DFT results

Crystal, Space group, Case, Functional, Remark, Highest-frequency Γ mode without LO–TO splitting [cm⁻¹], observed
hexagonal CsKPdSi₂, "P6̄m2, no. 187", -, HSE06, without LO-TO splitting, 668, -
rhombohedral NaYIn₂I₆, "R3, no. 146", -, SevenNet-0 (machine-learned potential), without LO-TO splitting, 130, -
YTiPt4Al2, P-6m2, -, PBEsol, without LO-TO splitting, 337, -
cubic Sr₃InO, "Pm3̄m, no. 221", -, SevenNet-0 (machine-learned potential), without LO-TO splitting, 251, -
rhombohedral CsInCl₂, "R3̄m, no. 166", -, PBEsol, without LO-TO splitting, 140, -
rhombohedral Na₃TeO₃F₃, "R3, no. 146", -, r²SCAN, without LO-TO splitting, 789, -
MgZn5S3Te3, P3m1, -, PET-OMAD-S (machine-learned potential), without LO-TO splitting, 375, -
trigonal Hf₃Ta₂NbC₆, "P3̄m1, no. 164", -, PET-OMAD-S (machine-learned potential), without LO-TO splitting, 693, -
trigonal silicon dioxide, "P3̄m1, no. 164", -, r2SCAN+D3(BJ), without LO-TO splitting, 864, SiO2 (P42/mnm): highest zone-centre phonon 966.2 cm⁻¹ (Raman)
cubic tricopper germanide, "Pm3̄m, no. 221", -, PET-MAD-S 1.6 (machine-learned potential), without LO-TO splitting, 218, -
monoclinic InGaSTe₂, "Cc, no. 9", -1% biaxial strain in the (001) plane, r²SCAN, without LO-TO splitting, 371, -
AlInGa2N2As2, Pm, +4.5% biaxial strain in the (001) plane, r²SCAN, without LO-TO splitting, 535, -
WGeSi, Cmmm, -, PET-OMat-S (machine-learned potential), without LO-TO splitting, 378, -
rhombohedral ordered Mg₀.₂Cd₀.₈Se, "R3m, no. 160", +1.2% biaxial strain in the (0001) plane, r²SCAN, without LO-TO splitting, 297, -
trigonal Mg₂Al₂S₂Se₃, "P3̄m1, no. 164", -4.5% uniaxial strain along [1-100], HSE06+D3, without LO-TO splitting, 589, -
Cd2Hg2ZnSe5, Cm, "+1.5% biaxial strain in the (001) plane, other dimensions held", PET-OMAD-S (machine-learned potential), without LO-TO splitting, 197, -